HfNb5N6 in P-6m2 by DFT (PBEsol) => elastic constant C33 650.6 GPa, elastic constant C44 191.1 GPa, Poisson's ratio (Hill average) 0.249
yttrium orthotantalate in P2_1/c, monoclinic by DFT (PBE) => electron effective mass 0.65 electron masses
Al2Cu in P-3m1, trigonal, Si substituting for Al, 1/18 substitution by DFT (PBE) => substitution energy 0.46 eV
Hf3S5Se in P3m1, neutral Se interstitial, 36-atom cell, from the pure elements by DFT (LDA) (remark: doubtful: it includes the strain energy of another functional's geometry) => formation energy 1.40 eV
LaMnSi2 in Cmcm by PET-OMat-S (machine-learned potential) => formation energy -0.62 eV per atom
SiC in P3m1, (11-20) surface, 9.3 Å film by Tersoff (force field) => surface energy 2.33 J/m²; vs experimental value: SiC (hexagonal, P63mc): mean surface energy = 3 J/m²
α-quartz germanium(IV) oxide in P3_121, trigonal by rigid-ion Morse (force field) => volume 16.6 Å³ per atom; vs experimental value: volume = 13.54 Å³/atom (298 K, diffraction)
6H-cadmium diiodide in P-3m1, trigonal, two-dimensional crystal, 1 monolayer by PBE+D3(BJ) => mean distance to the nearest neighbour 3.002 Å, height between the outermost atoms 3.475 Å, lattice constant a 4.241 Å